First-principles data

| Crystal | Space group | System | Functional | Remark | Result | experiment |
|---|---|---|---|---|---|---|
| Li2NaAsO4 | Pmn21, orthorhombic | - | DD-PBE0 | - | calculated widest band gap in the vicinity of the Fermi level 8.383 eV; calculated energy separation between the highest filled and lowest empty states 8.383 eV | - |
| Sn3Ge3Se5Te | P1, triclinic | - | r2SCAN+rVV10 | - | calculated widest band gap in the vicinity of the Fermi level 0.254 eV; calculated energy separation between the highest filled and lowest empty states 0.254 eV | - |
| In15FeSe16 | P3m1 | - | HSE06+D3(BJ) | - | calculated widest band gap in the vicinity of the Fermi level 0.475 eV; calculated energy separation between the highest filled and lowest empty states 0.475 eV; largest single-site spin moment (m_max) 3.729 μ_B | - |
| Hg3Cs2Se4 | C2/m, monoclinic | neutral antisite Se on the Hg sublattice (next to 2 Se), 36-site supercell | evGW0@PBEsol | - | calculated widest band gap in the vicinity of the Fermi level 1.903 eV; calculated energy separation between the highest filled and lowest empty states 1.903 eV | undoped Hg3Cs2Se4 (Ibam): band gap = 2.1 eV |
| silicon dioxide | Cmc21, orthorhombic | N-for-O substitution (site 2 of 5), on 1 of 16 sublattice sites | r2SCAN | - | calculated widest band gap in the vicinity of the Fermi level 3.760 eV; calculated energy separation between the highest filled and lowest empty states 1.711 eV | undoped SiO2 (phase not stated): band gap = 9.0 eV (indirect) |
| Cd4Mg2SeTe5 | P3m1, trigonal | - | HSE06 | - | calculated widest band gap in the vicinity of the Fermi level 1.477 eV; calculated energy separation between the highest filled and lowest empty states 1.477 eV | - |
| AlSc5YN7 | Cm, monoclinic | - | HSE06 | - | calculated widest band gap in the vicinity of the Fermi level 1.179 eV; calculated energy separation between the highest filled and lowest empty states 1.179 eV | - |
| TiZrGe4O12 | C2, monoclinic | neutral O-site vacancy (site 2 of 6), 36-site supercell | PBEsol | - | calculated widest band gap in the vicinity of the Fermi level 2.325 eV; calculated energy separation between the highest filled and lowest empty states 2.325 eV | - |
| GaAlN2 | P3m1, trigonal | Zn-for-Ga substitution, on 1 of 9 sublattice sites | r2SCAN | doubtful: the moment doesn't fit the electron count, so bands are partly filled on this k-mesh | calculated widest band gap in the vicinity of the Fermi level 3.091 eV; calculated energy separation between the highest filled and lowest empty states 0.000 eV | - |
| AlPdZrLi | F-43m, cubic | Na-for-Li substitution, on 1 of 8 sublattice sites | r2SCAN | - | calculated widest band gap in the vicinity of the Fermi level 0.865 eV; calculated energy separation between the highest filled and lowest empty states 0.865 eV | - |
| PtTeCl2 | P21/m, monoclinic | - | DD-RSH-CAM | - | calculated widest band gap in the vicinity of the Fermi level 2.355 eV; calculated energy separation between the highest filled and lowest empty states 2.355 eV | - |
| β-aluminium titanate | Cmcm, orthorhombic | Ru-for-Ti substitution, 16.7% Ru-doped | r2SCAN | - | calculated widest band gap in the vicinity of the Fermi level 0.685 eV; calculated energy separation between the highest filled and lowest empty states 0.685 eV | - |
| brownmillerite-type C2A | - | Sc-for-Ca substitution, on 1 of 8 sublattice sites | DSH | - | calculated widest band gap in the vicinity of the Fermi level 4.425 eV; calculated energy separation between the highest filled and lowest empty states 2.454 eV; total spin moment per cell 1 μ_B; largest single-site spin moment (m_max) 0.450 μ_B | - |
| layered perovskite dipotassium tetrafluorozincate | - | neutral F-site vacancy (2-fold site), 35-site supercell | r2SCANh | - | calculated widest band gap in the vicinity of the Fermi level 3.789 eV; calculated energy separation between the highest filled and lowest empty states 1.500 eV; total spin moment per cell 1 μ_B; largest single-site spin moment (m_max) 0.115 μ_B | - |
| spinel magnesium indium selenide | - | neutral Se-site vacancy, 28-site supercell | rev-vdW-DF2 | - | calculated widest band gap in the vicinity of the Fermi level 0.693 eV; calculated energy separation between the highest filled and lowest empty states 0.693 eV | - |
| Sn2CN2O | Pccn, orthorhombic | Cl-for-O substitution, on 1 of 8 sublattice sites | DD-r2SCANH | - | calculated widest band gap in the vicinity of the Fermi level 1.526 eV; calculated energy separation between the highest filled and lowest empty states 1.526 eV; total spin moment per cell 1 μ_B; largest single-site spin moment (m_max) 0.073 μ_B | - |
| dicalcium stannate | Pbam, orthorhombic | - | DD-RSH-CAM | - | calculated widest band gap in the vicinity of the Fermi level 5.963 eV; calculated energy separation between the highest filled and lowest empty states 5.963 eV | band gap = 5.05 eV |
| Hg2Cd2PbSe5 | P1, triclinic | neutral Se-site vacancy (next to 1 Cd, 1 Hg and 2 Pb), 30-site supercell | r2SCAN | - | calculated widest band gap in the vicinity of the Fermi level 0.562 eV; calculated energy separation between the highest filled and lowest empty states 0.562 eV | - |
| copper aluminum telluride | I-42d, tetragonal | - | RS-DDH | - | calculated widest band gap in the vicinity of the Fermi level 1.938 eV; calculated energy separation between the highest filled and lowest empty states 1.938 eV | band gap = 2.06 eV (chalcopyrite, 300 K) |
| VYO3 | Pnma, orthorhombic | Ba-for-Y substitution, 25% Ba-doped | r2SCAN+rVV10 | - | calculated widest band gap in the vicinity of the Fermi level 1.329 eV; calculated energy separation between the highest filled and lowest empty states 0.000 eV | undoped VYO3 (orthorhombic perovskite, G-type spin and C-type orbital order, Pnma): band gap = 1.5 eV (single crystal, 10 K, reflectivity with Kramers-Kronig analysis) |
| Mg2InCr3S8 | R-3m | - | HSE06 | not the ground state | calculated widest band gap in the vicinity of the Fermi level 2.237 eV; calculated energy separation between the highest filled and lowest empty states 2.237 eV; largest single-site spin moment (m_max) 2.992 μ_B | - |
| HgCu2O4 | I41/amd, tetragonal | neutral H in an interstitial position, 28-site supercell | r2SCAN | - | calculated widest band gap in the vicinity of the Fermi level 0.613 eV; calculated energy separation between the highest filled and lowest empty states 0.000 eV | - |
| InB4PSb4 | I-4, tetragonal | neutral Sb-site vacancy, 30-site supercell | HSE06 | - | calculated widest band gap in the vicinity of the Fermi level 0.612 eV; calculated energy separation between the highest filled and lowest empty states 0.000 eV | - |
| Bi2Al4O9 | Pbam | Hg substituting for Al (6-fold site), 1 in 8 | r2SCAN+D3(BJ) | - | calculated widest band gap in the vicinity of the Fermi level 1.942 eV; calculated energy separation between the highest filled and lowest empty states 0.000 eV | - |
| MgKRbCl4 | I4mm, tetragonal | - | HSE06 | - | calculated widest band gap in the vicinity of the Fermi level 6.169 eV; calculated energy separation between the highest filled and lowest empty states 6.169 eV | - |
| La2GeMoO8 | I-4, tetragonal | neutral Mo-site vacancy, 48-site supercell | DD-RSH-CAM | - | calculated widest band gap in the vicinity of the Fermi level 2.249 eV; calculated energy separation between the highest filled and lowest empty states 1.693 eV; total spin moment per cell 6 μ_B; largest single-site spin moment (m_max) 0.974 μ_B | - |
| HgTeSe2 | - | Sb-for-Se substitution in a sheet, on 1 of 24 sublattice sites | HSE12 | - | calculated widest band gap in the vicinity of the Fermi level 1.829 eV; calculated energy separation between the highest filled and lowest empty states 0.581 eV; total spin moment per cell 1 μ_B; largest single-site spin moment (m_max) 0.140 μ_B | - |
| PdGeS | Pca21, orthorhombic | neutral antisite S on the Pd sublattice, 24-site supercell | HSE06 | - | calculated widest band gap in the vicinity of the Fermi level 0.542 eV; calculated energy separation between the highest filled and lowest empty states 0.542 eV | - |
| Al4GaAs2Sb3 | R3m, rhombohedral | Se-for-Sb substitution (next to 3 Al and 1 Ga), on 1 of 12 sublattice sites | LDA | - | calculated widest band gap in the vicinity of the Fermi level 0.326 eV; calculated energy separation between the highest filled and lowest empty states 0.000 eV | - |
| Al2InSb3 | Pm, monoclinic | - | HSE06 | - | calculated widest band gap in the vicinity of the Fermi level 1.480 eV; calculated energy separation between the highest filled and lowest empty states 1.480 eV | - |
| Mg2Hg3Zn2Te7 | Cm | Sb substituting for Te (site 5 of 7), 4.76% Sb | HSE06 | - | calculated widest band gap in the vicinity of the Fermi level 1.077 eV; calculated energy separation between the highest filled and lowest empty states 0.000 eV | - |
| BiIrSc2O8 | Cmmm, orthorhombic | neutral antisite Ir on the Sc sublattice, 24-site supercell | TM | not the ground state | calculated widest band gap in the vicinity of the Fermi level 0.204 eV; calculated energy separation between the highest filled and lowest empty states 0.021 eV | - |